compound  space group  case  measured  functional  remark  result
GdLaON  P2/m  -  -  r2SCAN  -  calculated band gap 0.00 eV
MgScTi2N  P4/mmm  -  -  LDA  -  formation energy -0.91 eV/atom
V3Se2  I4/mmm  -  -  rVV10  without LO-TO splitting  highest zone-center phonon frequency 349 cm-1
ordered Ga0.6Al0.4As0.6P0.4  Cm  +2.25% [001]/[010] shear strain  -  evGW0@r2SCAN  -  calculated band gap 1.91 eV
Ru3P2  P-3m1  -  -  MACE-MPA-0 (machine-learned potential)  -  shear modulus (Hill average) 78.22 GPa; Young's modulus (Hill average) 212.6 GPa; elastic constant C11 367.6 GPa; elastic constant C12 234.6 GPa; elastic constant C13 190.7 GPa; elastic constant C33 311.3 GPa
TaReMoP3  Cm  -  -  PET-MAD-S 1.6 (machine-learned potential)  -  lowest optical phonon at the zone centre (negative if imaginary) 113.0 cm⁻¹
ordered GaP0.2As0.2Sb0.6  R3m  biaxial ε∥ = +1.6%, (10-10) plane  -  BEEF-vdW  without LO-TO splitting  highest zone-center phonon frequency 311 cm-1
ilmenite-type ZnTiO3  R-3  -  -  LDA+U  -  volume 10.1 Å³/atom
Ni2As  P4/nmm  -  -  rMS-RPBEl  -  density of states within about 0.2 eV of the Fermi level 0.858 states/eV per atom
CaIrPd  Imma  -  -  PBEsol+SOC  -  density of states within about 0.2 eV of the Fermi level 0.574 states/eV per atom
BaGa2Sn3  P6/mmm  -  -  PBEsol  -  lowest optical phonon at the zone centre (negative if imaginary) 34.40 cm⁻¹
BrF5  Cmc21  under 1.5 GPa  -  HISS  -  calculated band gap 5.85 eV
PbCl4  I-42m  under 1.5 GPa  -  PET-OMat-S+D3(BJ) (machine-learned potential)  -  lowest optical phonon at the zone centre (negative if imaginary) 69.22 cm⁻¹
15R-SiC  R3m  -  SiC (3C, F-43m): smallest direct gap = 6.0 eV (298 K)  vdW-DF3-opt2  -  calculated smallest direct gap 3.258 eV
AlB2-type MnB2  P6/mmm  +3.38% shear strain between [0001] and [11-20]  unstrained MnB2 (P6/mmm): ordered moment = 2.6 μB (for Mn, by neutron diffraction)  optB88-vdW  -  density of states within about 0.4 eV of the Fermi level 0.285 states/eV per atom; largest spin moment on one atom 2.273 μB; energy relative to the unstrained cell 3.395 meV/atom; shear stress 4.199 GPa
Cs2RbKCl2F2  P2/m  -  -  r2SCAN+D3(BJ)  -  formation energy -2.49 eV/atom
LaCu2Zn3  P6/mmm  -  -  r2SCAN+SOC  -  formation energy -0.31 eV/atom
AgInGeS4  I-4  -  -  PBEsol+D3  -  hole mass (harmonic mean over directions) 0.422 m_e
MgLaPtAu  R3m  -  -  vdW-DF-C09  -  density of states within about 0.2 eV of the Fermi level 0.469 states/eV per atom; mean Fermi velocity 5.779 10⁵ m/s
KZn2BO3Cl2  R32  biaxial ε∥ = +0.75%, (0001) plane  -  HSE06  -  calculated smallest direct gap 5.904 eV; energy relative to the unstrained cell 0.821 meV/atom; mean in-plane stress, positive in tension 0.825 GPa
ordered Cs0.2K0.4Rb0.4F  C2/m  -  -  r2SCAN+D3(BJ)  doubtful: it includes the strain energy of another functional's geometry  energy of mixing from CsRb4F5 and CsK4F5 in the C2/m structure 2.997 meV/atom
α-Ga2O3  -  biaxial ε∥ = +1%, (10-10) plane  Ga2O3 (corundum, R-3c): highest zone-centre phonon = 686.7 cm⁻¹ (film, Raman scattering)  r2SCAN  without LO-TO splitting  highest zone-center phonon frequency 689 cm-1
Pt5SnSi  P4/mmm  -  -  vdW-DF  -  formation energy -0.44 eV/atom
Na2CdSTe  P3m1  +1.12% [1-100]/[0001] shear strain  -  DD-r2SCANH  -  calculated band gap 2.82 eV